First-principles data

* α-VAg3O4: HSE06 hybrid DFT calculated smallest direct gap 2.43 eV
* CsGeI3 (R3m): DFT (PBE) density 4.25 g cm⁻³, energy relative to competing phases -15 meV atom⁻¹, cohesive energy Ec 2.53 eV atom⁻¹
* Cu2Mg4La3 (P-62m, No. 189): DFT (PBE) E_form -0.12 eV atom⁻¹
* CaB2C2 (I4/mcm): r2SCAN meta-GGA E_form -0.42 eV atom⁻¹
* thortveitite-type V2Mn2O7: HSE06 hybrid DFT average volume per atom 12.9 Å3/atom [experiment: volume 12.85 Å³/atom (diffraction)]
* NaFeS2 (R3): r2SCAN meta-GGA average volume per atom 26.4 Å3/atom [experiment: NaFeS2 (I222): volume 22.84 Å³/atom (diffraction)]
* CrSeCl (P3m1): DFT (PBE) average volume per atom 25.6 Å3/atom
* NaVF6 (Fm-3m), element: K: r2SCAN+U calculated band gap after filling with potassium 1.34 eV